{"compound": "B₂CrFe₄Si", "space_group": "I4/mcm, No. 140", "method": "LDA", "net spin moment [μB/atom]": 0.4}
{"compound": "ordered NbS₀.₇₅SeTe₀.₂₅", "space_group": "Cm, No. 8", "method": "r2SCAN+rVV10", "DOS near E_F (about ±0.4 eV) [states/eV per atom]": 0.646}
{"compound": "CaCo₄Si₄Zr", "space_group": "C2/m, No. 12", "system": "neutral Vac(Co) center (site 1 of 2), 30-atom supercell, referenced to the pure elements", "method": "PBE", "remark": "doubtful: it includes the strain energy of another functional's geometry", "formation energy [eV]": 1.7}
{"compound": "BiLuO₈V₂", "space_group": "I4̄, No. 82", "method": "HSEsol", "remark": "doubtful: it includes the strain energy of another functional's geometry", "enthalpy of mixing ΔH_mix from the I41/a end members BiVO₄ and LuVO₄ [meV/atom]": 7.124}
{"compound": "ordered K₀.₅Li₁.₅TlI₁.₅Br₁.₅", "space_group": "Cm, No. 8", "method": "rev-vdW-DF2", "hole effective mass m_h* harmonically averaged over directions [m_0]": 0.867}
{"compound": "B2 AuY", "space_group": "Pm3̄m, No. 221", "method": "PBE", "volume per atom [Å^3/atom]": 23, "lab value": "volume = 22.54 Å³/atom (diffraction)"}
{"compound": "CuLaO₄Sr", "space_group": "I4mm, No. 107", "system": "(100) facet, 9.5 Å slab", "method": "vdW-DF-cx", "remark": "doubtful: it includes the strain energy of another functional's geometry", "surface formation energy [J/m2]": 1.4}
{"compound": "Al3GaP4", "space_group": "Cm", "system": "(010) surface, 7.7 Å film", "method": "PBE+D3(BJ)", "remark": "doubtful: it includes the strain energy of another functional's geometry", "surface formation energy [J/m2]": 1.1}
{"compound": "ordered Cs₁.₅Rb₀.₅O", "space_group": "Pn3̄m, No. 224", "method": "PBEsol", "conduction-band effective mass [m_0]": 0.33}
{"compound": "InP", "system": "(110) slab, thickness ~8 Å, Y replacing the outermost In atoms", "method": "r2SCAN", "E_vac − E_VBM [eV]": 4.6}
{"compound": "N₆NbTa₅", "space_group": "P6̄2m, No. 189", "method": "MACE-MPA-0 (machine-learned potential)", "bulk modulus B [GPa]": 353}
{"compound": "RuPdGe2", "space_group": "Pmn21", "system": "(010) surface, 17.4 Å film", "method": "HSE03", "calculated VBM–CBM gap [eV]": 0.0}
{"compound": "PtTe₂", "system": "(101̄0) slab, around 14 Å in thickness", "method": "LDA", "remark": "doubtful", "DOS near E_F (about ±0.2 eV) [states/eV per atom]": 0.353}
{"compound": "WSSe", "space_group": "Cm", "method": "LDA", "calculated VBM–CBM gap [eV]": 0.9, "lab value": "WSSe (P3m1): optical gap = 1.9 eV (film, 1 layer, 0 K, photoluminescence)"}
{"compound": "Al₆As₂P₃Sb", "space_group": "C2, No. 5", "method": "SevenNet-0 (machine-learned potential)", "bulk modulus B [GPa]": 79}
{"compound": "wurtzite FH₄N", "method": "PW91", "calculated direct band gap [eV]": 6.274}